{"compound": "PdV₈", "space_group": "I4/mmm", "method": "MACE-MPA-0 (machine-learned potential)", "Hill shear modulus [GPa]": 50.54, "aggregate Young's modulus Y (VRH) [GPa]": 139.1, "elastic modulus C11 [GPa]": 278.8, "elastic modulus C12 [GPa]": 146.1, "elastic modulus C13 [GPa]": 143.8, "elastic modulus C33 [GPa]": 261.6}
{"compound": "Mn₂SrF₆ (010)", "space_group": "C2/m", "system": "6.1 Å film", "method": "HSEsol", "remark": "not the ground state", "ionization potential [eV]": 6.03}
{"compound": "Co₈Mn (001)", "space_group": "I4/mmm", "system": "5.2 Å film", "method": "GGA-PBEsol", "N(E) within ~0.2 eV of EF [states/eV per atom]": 1.325, "spin polarization around the Fermi energy [%]": -65.82, "maximum site-projected spin moment [Bohr magnetons]": 3.611}
{"compound": "NbHfCN", "space_group": "P4mm", "system": "P(N) (site 1 of 4), 25% P", "method": "rev-vdW-DF2", "N(E) within ~0.4 eV of EF [states/eV per atom]": 0.349}
{"compound": "CaYAgAl", "space_group": "F-43m", "system": "(110) surface, 12.8 Å film", "method": "GGA-PBEsol", "vacuum work function [eV]": 3.42}
{"compound": "WAlO4", "space_group": "C2/m", "method": "GGA-PBEsol", "a-axis length [angstrom]": 9.120, "lattice parameter b [angstrom]": 5.718, "unit-cell parameter c [angstrom]": 4.563, "observed": "a = 9.069, b = 5.705, c = 4.541 Å (X-ray diffraction, on the paper's own axes)"}
{"compound": "ULiN₂", "space_group": "I4₁/amd", "system": "Y(U), 12.5% Y", "method": "HSE", "total spin moment ms of the cell [Bohr magnetons]": 5, "maximum site-projected spin moment [Bohr magnetons]": 1.054}
{"compound": "Ga₄CoSc₅", "space_group": "P4/mmm", "method": "r²SCAN", "mean atomic volume [A^3/atom]": 18.1}
{"compound": "Hg₂NBr", "space_group": "P6₃/mmc", "method": "r2SCAN+rVV10", "computed maximum gap around the Fermi energy [eV]": 1.330, "computed ε(lowest unoccupied) − ε(highest occupied) [eV]": 1.330}
{"compound": "Co₅TaTi₆ (001)", "space_group": "Immm", "system": "6.3 Å film", "method": "r²SCAN", "remark": "doubtful", "total magnetic moment per atom [μ_B/atom]": 0.07}
{"compound": "ScTeI", "space_group": "Pmmn", "system": "sheet, 3 layers", "method": "r2SCAN+rVV10", "electron affinity χ [eV]": 4.41}
{"compound": "Cu₂Ni₃", "space_group": "R-3m", "method": "GGA-PBEsol", "mean atomic volume [A^3/atom]": 10.7}
{"compound": "Pb₃Ir₄Ge", "space_group": "Pmm2", "method": "r²SCAN", "N(E) within ~0.4 eV of EF [states/eV per atom]": 0.385}
{"compound": "Zr6RuBi2", "space_group": "P31m", "method": "HSE", "N(E) within ~0.4 eV of EF [states/eV per atom]": 0.683}
{"compound": "LaYAsSb", "space_group": "R3m", "system": "(11-20) surface, 6.5 Å film", "method": "GGA-PBEsol", "N(E) within ~0.2 eV of EF [states/eV per atom]": 0.464}
{"compound": "Ga₃BN₃P", "space_group": "P3m1", "method": "SCAN", "computed maximum gap around the Fermi energy [eV]": 0.675, "computed ε(lowest unoccupied) − ε(highest occupied) [eV]": 0.675}
{"compound": "Co₂SrSb₂ (101)", "space_group": "I4/mmm", "system": "4.0 Å film", "method": "r2SCAN+rVV10", "γ_surf [J/m^2]": 0.84}
{"compound": "In₃Ni₂ (11-20)", "space_group": "P-3m1", "system": "4.4 Å film", "method": "GGA-PBEsol", "remark": "doubtful: the k-mesh, or the interpolation on it, may be too coarse", "vacuum work function [eV]": 4.34}
{"compound": "GeSi₅ (001)", "space_group": "P2/c", "system": "12.3 Å film, hydrogen-capped", "method": "r²SCAN", "remark": "doubtful: the cells may differ in a second way, such as a distortion that only some of them made, so their differences needn't come from the stated change", "surface energy referenced to the bulk and molecular H₂ [J/m^2]": 0.327}
{"compound": "Fe₂GdB₂ (100)", "space_group": "I4/mmm", "system": "5.4 Å film", "method": "HSE", "N(E) within ~0.2 eV of EF [states/eV per atom]": 0.381, "spin polarization around the Fermi energy [%]": 4.29, "maximum site-projected spin moment [Bohr magnetons]": 6.953}
{"compound": "Mn5Si3-type Y₅Si₃", "system": "Ir(Si), 1 in 12", "method": "rev-vdW-DF2", "N(E) within ~0.4 eV of EF [states/eV per atom]": 0.700}
{"compound": "Nb₅Se₄ (001)", "space_group": "I4/m", "system": "6.8 Å film", "method": "MS0", "vacuum work function [eV]": 3.88}
{"compound": "ordered Hf₀.₅Zr₀.₅TaSi", "system": "(100) slab, about 8 Å thick, with V for the outermost Ta", "method": "vdW-DF-cx", "vacuum work function [eV]": 3.73}
{"compound": "ordered AlP₀.₅As₀.₅ (11-20)", "space_group": "R-3m", "system": "9.0 Å film", "method": "r2SCAN+D4", "vacuum work function [eV]": 4.72}
{"compound": "Al₂Fe₃Ge (10-10)", "space_group": "P6₃/mmc", "system": "12.6 Å film", "method": "GGA-PBEsol", "N(E) within ~0.2 eV of EF [states/eV per atom]": 0.707, "spin polarization around the Fermi energy [%]": -45.09, "maximum site-projected spin moment [Bohr magnetons]": 2.143}
{"compound": "BiMgRb (100)", "space_group": "P4/nmm", "system": "12.4 Å film", "method": "HSE", "mean NN distance [angstrom]": 3.187, "film thickness (nucleus to nucleus) [angstrom]": 10.29, "minimum interatomic distance [angstrom]": 2.842}
{"compound": "ordered Sn₀.₈Ge₀.₂S₀.₂Se₁.₈", "space_group": "Cm", "system": "two-dimensional (2D) nanosheet, 1 layer", "method": "optB88-vdW", "remark": "doubtful", "ionization potential [eV]": 6.08}
{"compound": "Ga7AlN6P2", "space_group": "P3m1", "system": "Sn substituting for P (next to 1 Al and 3 Ga), 1 in 8", "method": "PET-OMAD-S (machine-learned potential)", "substitutional energy [eV]": 1.95}
{"compound": "ordered HfAs₀.₅P₀.₅", "space_group": "P6₃/mmc", "method": "r²SCAN", "N(E) within ~0.4 eV of EF [states/eV per atom]": 0.244}
{"compound": "ordered Mg₀.₂Hg₀.₄Zn₀.₄Se (100)", "space_group": "I-4m2", "system": "4.2 Å film", "method": "r²SCAN", "γ_surf [J/m^2]": 0.28}
{"compound": "IrMg₄Ca", "space_group": "Pmma", "system": "Fe(Ir), 1 in 4", "method": "HSE", "N(E) within ~0.4 eV of EF [states/eV per atom]": 0.440, "spin polarization around the Fermi energy [%]": -1.04, "total spin moment ms of the cell [Bohr magnetons]": 2.66, "maximum site-projected spin moment [Bohr magnetons]": 3.075}
{"compound": "ZrCoSi", "space_group": "Pnma", "method": "rev-vdW-DF2", "N(E) within ~0.4 eV of EF [states/eV per atom]": 0.716}